First-principles data

crystal, symmetry, case, method, remark, result, experimental value
LaCuO3, R-3c, (10-14) surface, DFT-r2SCAN, -, electron work function 5.84 eV, -
Al₃In₄P₇, I-4m2, -, DFT-r2SCAN, -, calculated VBM–CBM gap 1.90 eV, -
Mo₂KO₄, P1, -, DFT-HSE06, -, calculated VBM–CBM gap 0.89 eV, -
IrRh₂, Immm, -, "r2SCAN, for the best-conducting or the mean polarisation", -, lowest plasmon energy (best-conducting or mean polarization) 9.13 eV, -
AlCuTeS, Cc, -, DFT-r2SCAN, -, E_f -0.65 eV per atom, -
Ti₂CoNdPbSrO₉, Ima2, -, r2SCAN+rVV10, 4f moments left out, net spin moment 0.00 μB per atom, -
AlNaTe₂, I4/mcm, -, r2SCAN+rVV10, without LO-TO splitting, ω_max(Γ) 346 cm^-1, -
rhombohedral GeTe, -, -, r2SCAN+rVV10, -, E_f -0.04 eV per atom, "formation enthalpy = -49.5 kJ/mol, or -0.2565 eV/atom (powder, 298 K)"